Calculated properties

Formula, Space group, Case, Theory, Remark, Result, observed
trigonal ordered Si₀.₅Ge₀.₂₅Sn₀.₂₅, "P3m1, trigonal", +1.5% biaxial strain in the (0001) plane, PBE, -, lattice parameter a 4.175 Å; cell length c 6.767 Å; theoretical density 4.024 g/cm³; average nearest-neighbor distance 2.500 Å; min. Ge–1NN distance 2.446 Å; maximum distance from Ge to its first-shell neighbors 2.524 Å, -
tetragonal barium, "I4/mmm, tetragonal", -, LDA, -, calculated energy gap 0.00 eV, "Ba (Im-3m): band gap = 0 eV (a metal, no gap)"
Pb2ZnI6, P3m1, -, SevenNet-l3i5+D3(BJ) (machine-learned potential), -, enthalpy of formation -0.84 eV per atom, -
tetragonal SrAl₂TiO₆, "P4/mmm, tetragonal", -, PBEsol, -, electron effective mass m* 0.89 m₀, -
rhombohedral PtNi₆, "R3̄m, rhombohedral", no spin, PBE, -, lattice parameter a 2.584 Å; cell length c 42.70 Å; theoretical density 11.04 g/cm³; average nearest-neighbor distance 2.481 Å, -
SnSi7, I-42m, -, GW (G0W0@PBE), -, calculated energy gap 0.89 eV, -
orthorhombic NbWCN, "Pmm2, orthorhombic", -, PET-OMat-S (machine-learned potential), -, atomic volume 10.9 Å^3/atom, -
monoclinic ordered RbAuI₂.₅Cl₀.₅, "Cm, monoclinic", -1% biaxial strain in the (100) plane, r2SCAN, -, atomic volume 39.2 Å^3/atom, -
AgGaSi, F-43m, -, RPBE, -, atomic volume 19.6 Å^3/atom, -
trigonal GaSbCl₃I₃, "P3, trigonal", -, PBE+D3(BJ), -, "lowest optical phonon frequency at Γ (imaginary shown as negative) 46.04 cm-1; relative permittivity εr (electronic contribution, averaged over directions) 5.218; n_avg (long-wavelength limit, mean over directions) 2.284", -
TiWRu2, P4/mmm, -, MACE-MPA-0 (machine-learned potential), -, C44 122.9 GPa, -
rock-salt NaF, Fm-3m, +1.5% shear strain between [001] and [110], MACE-MPA-0 (machine-learned potential), -, ΔE vs. the undeformed cell 0.261 meV atom⁻¹; stress in shear 0.415 GPa, -
S, P3121, "+2.4% biaxial strain in the (11-20) plane, other dimensions held", PBE+D4, without LO-TO splitting, highest Γ-point phonon frequency 457 cm-1, "unstrained S (Fddd): highest zone-centre phonon = 477 cm⁻¹ (the highest of the modes with A_g symmetry, below 20 K, by vibrational spectroscopy)"
trigonal ordered AlSe₀.₇₅S₀.₂₅, "P3m1, trigonal", -, r2SCAN+D3(BJ), doubtful: it includes the strain energy of another functional's geometry, enthalpy of formation -0.87 eV per atom, -
rhombohedral ordered BeIr₂Ga₀.₅Al₀.₅, "R3̄m, rhombohedral", -0.8% biaxial strain in the (0001) plane, r2SCAN, -, out-of-plane strain normal to (0001) 0.735 %, -
tetragonal Hf₃VCN₃, "I4mm, tetragonal", -1% biaxial strain in the (001) plane, PBE, doubtful, atomic volume 11.2 Å^3/atom, -
tetragonal RuCuAl₄, "P4/mmm, tetragonal", -, WC, -, "near-Fermi-level density of states (DOS, window half-width ≈ 0.2 eV) 0.347 states/eV per atom", -
Mg2Zn2TeSe3, Fmm2, -1.5% biaxial strain in the (001) plane, HSE06@PBE, -, calculated energy gap 2.39 eV, -
trigonal Ge₂SbBiS₅, "P3m1, trigonal", -, rev-vdW-DF2, doubtful, direction-averaged hole mass mh (harmonic mean) 0.385 m₀, -
rhombohedral Sn₅C₃Ge₂, "R3m, rhombohedral", at 2.5 GPa, PBEsol, -, lattice parameter a 3.494 Å; cell length c 55.18 Å; theoretical density 6.617 g/cm³; average nearest-neighbor distance 2.345 Å; average Sn-site bond length (first coordination sphere) 2.346 Å, -
hcp iridium, "P6₃/mmc, hexagonal", -, r2SCAN, without LO-TO splitting, highest Γ-point phonon frequency 199 cm-1, -
rhombohedral NbCu, "R3̄m, rhombohedral", -, PBE, -, theoretical density 8.379 g/cm³; average nearest-neighbor distance 2.756 Å; lattice parameter a 2.756 Å; cell length c 14.14 Å; average Nb-site bond length (12 nearest neighbors) 2.800 Å, -
tetragonal scandium niobate, "P4̄m2, tetragonal", -, r2SCAN, -, enthalpy of formation -3.23 eV per atom, -
Ni2SnBi, P-6m2, at 4 GPa, r2SCAN, -, atomic volume 17.5 Å^3/atom, -